First-principles data

hexagonal CrNb3S6 (space group P6322) | GGA-PBE | magnetization M 0.30 μB per atom [expt.: saturation moment per atom 0.268 μB (sqrt3 x sqrt3 Cr-intercalated 2H-NbS2, single crystal, 2 K, M(H) magnetometry)]
orthorhombic Co2Pd (space group Cmcm), spin-polarized, FM | GGA-PBE | DOS within ~0.2 eV of E_F 0.879 states/eV per atom | spin polarization near the Fermi level -68.42 % | highest spin moment of any atom 1.816 μ_B
WLi (space group Pmma) | r²SCAN | E_form 0.68 eV/atom
PbCl2-type BaBr2, at 4 GPa | GGA-PBEsol | low-frequency dielectric constant 8.4
hexagonal NbSeTe (space group P-6m2) | DFT-LDA | DOS within ~0.2 eV of E_F 1.062 states/eV per atom
orthorhombic KLaTi2O6 (space group Amm2), constrained to the KLaZr2O6 lattice | GGA-PBE | calculated bandgap energy 2.33 eV
tetragonal Pb3S2Se (space group I4/mmm) | r²SCAN | atomic volume 27.6 Å3/atom
monoclinic WMoS2Se2 (space group Pm), (001) in-plane biaxial strain of -3% | DFT-LDA (remark: doubtful) | CBM effective mass 0.45 mₑ
orthorhombic GeSi7 (space group Pmm2) | GFN1-xTB (tight binding) | minimum optical phonon frequency ω_min at the Γ point (imaginary modes negative) 92.38 cm^-1
TaNbAsP (space group Imm2), -1.5% biaxial strain in the (001) plane | GGA-PBE | atomic volume 16.6 Å3/atom
trigonal Hg2Zn6S7Se (space group P3m1), (11-20) in-plane biaxial strain of +2% | GGA-PBE | strain perpendicular to the (11-20) plane -1.634 %
monoclinic Y3Sc2GaN6 (space group P2/m) | GGA-PBEsol | calculated bandgap energy 0.29 eV
orthorhombic AlB6N6P (space group Fmm2) | GFN1-xTB (tight binding) | atomic volume 11.5 Å3/atom
monoclinic IrPtNi6Si8 (space group Pm), (001) in-plane biaxial strain of -2.4% | PET-OMat-S (machine-learned potential) | elastic strain energy 12.86 meV per atom | average in-plane stress (σ_xx + σ_yy)/2 (tensile > 0) -6.720 GPa
tetragonal LiNaIn2Se4 (space group I-4) | GGA-PBEsol | atomic volume 28.2 Å3/atom
orthorhombic YRe2SiC (space group Cmcm), at 8 GPa | PW91 | calculated bandgap energy 0.00 eV
tetragonal MnAlSn (space group P4/nmm) | GGA-PBEsol | calculated bandgap energy 0.00 eV
LuIn2GaO6 (space group R3) | r²SCAN | atomic volume 12.1 Å3/atom
theta-Al2O3, uniaxial [010] strain of -0.5% | PET-OMAD-S (machine-learned potential) (remark: without LO-TO splitting) | maximum zone-center phonon frequency (no LO-TO splitting) 813 cm^-1 [expt.: unstrained Al2O3 (corundum, R-3c): highest zone-centre phonon 751 cm⁻¹ (ceramic, Raman backscattering)]
tetragonal W3MoO12 (space group P4), uniaxial [001] strain of +2% | GGA-PBEsol | ⟨ε_⊥⟩ -0.326 %
IrPtGeSi (space group Pm), -1.5% biaxial strain in the (001) plane | GGA-PBE | atomic volume 15.4 Å3/atom
hcp Cu (space group P63/mmc), +0.75% biaxial strain in the (10-10) plane | LAK | DOS within ~0.2 eV of E_F 0.307 states/eV per atom | average v_F 10.19 10⁵ m/s
L12 LuAl3 (space group Pm-3m) | MS2 | DOS within ~0.2 eV of E_F 0.311 states/eV per atom
rhombohedral TaNb4N5 (space group R-3m) | GGA-PBE | E_form -0.97 eV/atom
RbHgBr3 (space group Pm-3m) | DFT-LDA | E_form -1.28 eV/atom
orthorhombic AgPt2SbO4 (space group Immm) | GGA-PBE | atomic volume 14.0 Å3/atom
hexagonal PbSi4C7 (space group P-6), at 3 GPa | PBE+D3(BJ) | lattice constant a 5.316 Å | c 6.197 Å | crystallographic density D_x 4.420 g cm⁻³ | mean nearest-neighbor separation 1.690 Å | distance from lead to the closest atom in its first coordination shell 2.176 Å | d_max from Pb to its first coordination shell 2.176 Å
rhombohedral MgCdSTe (space group R3m), (11-20) in-plane biaxial strain of +0.5% | GGA-PBE | minimum optical phonon frequency ω_min at the Γ point (imaginary modes negative) 53.31 cm^-1
tetragonal AuSbSe2 (space group P4mm) | PBE+D3(BJ) | average v_F 9.436 10⁵ m/s
trigonal YAl2N3 (space group P-3m1), constrained to the YSc2N3 lattice | GGA-PBE | single-crystal elastic constant C11 210.8 GPa | single-crystal elastic constant C12 58.66 GPa | single-crystal elastic constant C13 -17.07 GPa | single-crystal elastic constant C33 304.0 GPa | single-crystal elastic constant C44 44.48 GPa
Sr2SnTiO6 (space group Fm-3m) | r²SCAN | E_form -2.99 eV/atom
trigonal HfSSe (space group P3m1), uniaxial [11-20] strain of +2% | GW (G0W0@PBE) | calculated bandgap energy 1.34 eV